First-principles data

Calculations on V2RuPt (Pmmm) (superlattice with a 1 + 1 repeat) with vdW-DF-cx yield a density of states within about 0.4 eV of the Fermi level of 1.184 states/eV per atom. With rSCAN, we obtain for CoMoAs2 (P63/mmc) a density of states within about 0.4 eV of the Fermi level of 0.442 states/eV per atom. With TM, we obtain for ScTiRuCo (P4mm) a density of states within about 0.4 eV of the Fermi level of 0.418 states/eV per atom, a spin polarisation near the Fermi level of 32.53 % and a largest spin moment on one atom of 0.784 μB. With PBEsol+SOC, we obtain for CeAuGe (P63mc) a density of states within about 0.4 eV of the Fermi level of 2.558 states/eV per atom, a largest spin moment on one atom of 0.762 μB and a largest orbital moment on one atom, in size of 0.569 μB. Experimentally, it has an ordered moment of 1.1 μB (for Ce, neutron powder diffraction). With SOGGA11, we obtain for BaPt2Ag2Au (Cccm) a density of states within about 0.4 eV of the Fermi level of 0.356 states/eV per atom. Calculations on C15 ZrMn2 with rSCAN yield a density of states within about 0.4 eV of the Fermi level of 1.064 states/eV per atom, a spin polarisation near the Fermi level of 14.95 % and a largest spin moment on one atom of 1.728 μB. Calculations on TaV5 (P-3m1) with r²SCAN yield a density of states within about 0.4 eV of the Fermi level of 1.534 states/eV per atom. With GGA-PBEsol, we obtain for WPtRhCo (Ama2) (superlattice with a 1 + 1 repeat) a density of states within about 0.4 eV of the Fermi level of 0.863 states/eV per atom, a spin polarisation near the Fermi level of -6.51 % and a largest spin moment on one atom of 0.473 μB. With DFT-LDA, we obtain for TaTiCo2 (P4/mmm) (superlattice with a 1 + 1 repeat) a density of states within about 0.4 eV of the Fermi level of 1.434 states/eV per atom and a largest spin moment on one atom of 0.000 μB. With r²SCAN, we obtain for Au4TiCu (C2/m) (superlattice with a 2 + 2 repeat) a density of states within about 0.4 eV of the Fermi level of 0.518 states/eV per atom. With HSE, we obtain for HfCuGa (P63/mmc) a density of states within about 0.4 eV of the Fermi level of 0.477 states/eV per atom. Calculations on ordered Ni2Ge0.5Si0.5 (P4/mmm) with mTASK yield a density of states within about 0.4 eV of the Fermi level of 0.420 states/eV per atom. Calculations on BaAg2 (P6/mmm) with r²SCAN yield a density of states within about 0.4 eV of the Fermi level of 0.423 states/eV per atom. With r²SCAN, we obtain for ZrTiGe4 (P2/c) (2 + 2 superlattice) a density of states within about 0.4 eV of the Fermi level of 0.340 states/eV per atom. Calculations on ordered ZrSi0.5Ge1.5 (Amm2) with SCAN yield a density of states within about 0.4 eV of the Fermi level of 0.697 states/eV per atom. With r²SCAN, we obtain for Zr2CuRh (Cmmm) (superlattice with a 2 + 2 repeat) a density of states within about 0.4 eV of the Fermi level of 0.778 states/eV per atom, a spin polarisation near the Fermi level of -6.00 % and a largest spin moment on one atom of 0.328 μB. With rVV10, we obtain for Ni2Pd2Au (Pmmm) (superlattice with a 1 + 1 repeat) a density of states within about 0.4 eV of the Fermi level of 1.367 states/eV per atom, a spin polarisation near the Fermi level of -49.95 % and a largest spin moment on one atom of 0.778 μB. With TASK, we obtain for HfTiTe3 (P21/m) a density of states within about 0.4 eV of the Fermi level of 0.554 states/eV per atom. With r2SCAN-L, we obtain for NiCo3Al2 (P4/mmm) a density of states within about 0.4 eV of the Fermi level of 0.750 states/eV per atom, a spin polarisation near the Fermi level of -50.11 % and a largest spin moment on one atom of 1.074 μB. With r²SCAN, we obtain for CoRhPt4 (Cmme) (2 + 2 superlattice) a density of states within about 0.4 eV of the Fermi level of 0.921 states/eV per atom, a spin polarisation near the Fermi level of -14.41 % and a largest spin moment on one atom of 2.274 μB. With MS-B86bl, we obtain for Ta4VW (Pmmm) (superlattice with a 2 + 2 repeat) a density of states within about 0.4 eV of the Fermi level of 1.223 states/eV per atom. With r2SCAN+D4, we obtain for ordered Ba2Zn0.5Cd0.5 (P4/mmm) (superlattice with a 1 + 1 repeat) a density of states within about 0.4 eV of the Fermi level of 0.939 states/eV per atom. Calculations on Ti2Ta2C3 (C2/m) with DFT-LDA yield a density of states within about 0.4 eV of the Fermi level of 0.375 states/eV per atom. Calculations on Mo2FeCoIr4 (Pmmm) (superlattice with a 1 + 1 repeat) with rVV10 yield a density of states within about 0.4 eV of the Fermi level of 0.884 states/eV per atom.